Formula, Space group, System, Method, Remark, Result, measured
MnAl2TiO6, "R3, no. 146", -1% (0001) biaxial strain, HSE06 hybrid DFT, not the ground state, magnetic moment 0.5 μB/atom, -
W2Mo4AlGa, "P-1, no. 2", atomic ordering with P-1 symmetry, HSE06 hybrid DFT, doubtful: it includes the strain energy of another functional's geometry, formation energy -0.1 eV/atom, -
Ba3Ti2O3S4, "P6_3, no. 173", -, DFT (PBEsol), -, electron effective mass 1.64 m_e, -
UPTe, "I4/mmm, no. 139", -, DFT-LDA, -, volume 22 Å³/atom, volume 23.85 Å³/atom (diffraction)
MnNiGa, P63/mmc, -, r2SCAN-L, -, density of states within about 0.2 eV of the Fermi level 0.574 states/eV per atom; spin polarisation near the Fermi level -34.94 %; largest spin moment on one atom 3.168 μB, -
LaSmRh4Si4, Cmmm, -1% biaxial strain in the (010) plane, PBEsol+DMFT, -, mass enhancement of the quasiparticles 1.038, -
SiSe2 (silicon(IV) selenide), "Ibam, no. 72", -, DSH, -, onset of strong absorption (10 per μm) 4.843 eV; reflectance at 589 nm 14.39 %; refractive index at 589 nm 2.222; extinction coefficient at 589 nm 0.000; refractive index at 193 nm 3.369; extinction coefficient at 193 nm 0.971, -
Ba2MgSeO6, "Fm-3m, no. 225", -, DFT (PBEsol), -, birefringence (extraordinary less ordinary index) 0.000; onset of strong absorption (10 per μm) 5.488 eV, -
WSi2 (tungsten silicide), "Pnma, no. 62", -, DFT-LDA, -, density of states within about 0.4 eV of the Fermi level 0.103 states/eV per atom, -
C20H18, "C2, no. 5", pressure: 1.5 GPa, PBE0, -, calculated smallest direct gap 4.779 eV, -
Ga5N2P2As, "Imm2, no. 44", uniaxial strain ε = +1% along [010], WC, -, calculated smallest direct gap 0.515 eV, -
EuZnSbF, "P4/nmm, no. 129", -, HSE06 hybrid DFT, -, largest spin moment on one atom 6.718 μB, -
InGa4P2As3, Imm2, -, r2SCAN meta-GGA, -, calculated band gap 0.9 eV, -
Pt2Cu3Ag2, "R3m, no. 160", -, EAM (force field), without LO-TO splitting, highest zone-center phonon 236 cm-1, -
CuHgTlTe3, "Cm, no. 8", -, PBEsol+U, -, calculated band gap 0.0 eV, -
LaBi2O4I, "P4/mmm, no. 123", -, DFT (PBEsol), -, elastic constant C33 74.89 GPa; elastic constant C44 25.03 GPa; Poisson's ratio (Hill average) 0.270; longitudinal speed of sound in a polycrystal 3.758 km/s; transverse speed of sound in a polycrystal 2.110 km/s; elastic Debye temperature 261.9 K, -
Rb2CaMgSb2, "P-4m2, no. 115", -, evGW0@r2SCAN, -, calculated band gap 2.2 eV, -
PdSn6, "P4/mmm, no. 123", -, TPSS, -, calculated band gap 0.0 eV, -
AgCu2AsTe4, "I-42m, no. 121", -, r2SCAN meta-GGA, -, density of states within about 0.2 eV of the Fermi level 0.212 states/eV per atom, -
SrNb2Se6, P-31m, -, rSCAN, -, volume 28 Å³/atom, -
Mg2Co2Ga3, C2/m, -, DFT (PBEsol), -, density of states within about 0.2 eV of the Fermi level 0.582 states/eV per atom, -
Y3Ni3Zn2N2, "R-3m, no. 166", -, r2SCAN meta-GGA, -, lattice constant a 6.518 Å; lattice constant c 25.66 Å; density 6.349 g/cm³; mean distance to the nearest neighbour 2.149 Å, -
MgZnO2, "I-42d, no. 122", +0.75% (001) biaxial strain, DFT (PBEsol), -, lattice constant a 4.576 Å; lattice constant c 9.089 Å; density 4.246 g/cm³; mean distance to the nearest neighbour 1.974 Å; shortest distance from O to its first shell of neighbours 1.971 Å; longest distance from O to its first shell of neighbours 1.983 Å, -
α2-trititanium aluminide, -, -, DFT-LDA, -, calculated band gap 0.0 eV, "band gap 0 eV (metallic, no gap)"
Ga3Al5N7As, P3m1, -, HSE06 hybrid DFT, -, density of states within about 0.4 eV of the Fermi level 0.048 states/eV per atom, -
K2NiCl5, "I4mm, no. 107", -, mBJ, -, largest spin moment on one atom 1.168 μB, -
MnTe (manganese(II) telluride), "P6_3/mmc, no. 194", -2% (0001) biaxial strain, DFT (PBEsol), doubtful, density of states within about 0.2 eV of the Fermi level 0.381 states/eV per atom, -
CaSn2Bi2, R-3m, -2% biaxial strain in the (10-10) plane, PET-OMAD-S (machine-learned potential), -, "energy relative to the unstrained cell 4.522 meV/atom; mean in-plane stress, positive in tension -1.143 GPa", -
Cu5Zn4In, "P4/mmm, no. 123", uniaxial strain ε = -0.8% along [110], DFT (PBEsol), -, "density of states within about 0.2 eV of the Fermi level 0.227 states/eV per atom; energy relative to the unstrained cell 0.241 meV/atom; uniaxial stress, positive in tension -0.996 GPa", -
MgCd4Zn3S8, "P3m1, no. 156", -, DFT (PBEsol), -, electron effective mass 0.15 m_e, -
NbMo3, "Immm, no. 71", -, r2SCAN meta-GGA, -, volume 16 Å³/atom, -
HfZrPt12In2, "I4/mmm, no. 139", +4.5% (110) biaxial strain, HSE06 hybrid DFT, -, "density of states within about 0.4 eV of the Fermi level 0.339 states/eV per atom; energy relative to the unstrained cell 41.68 meV/atom; mean in-plane stress, positive in tension 9.096 GPa", -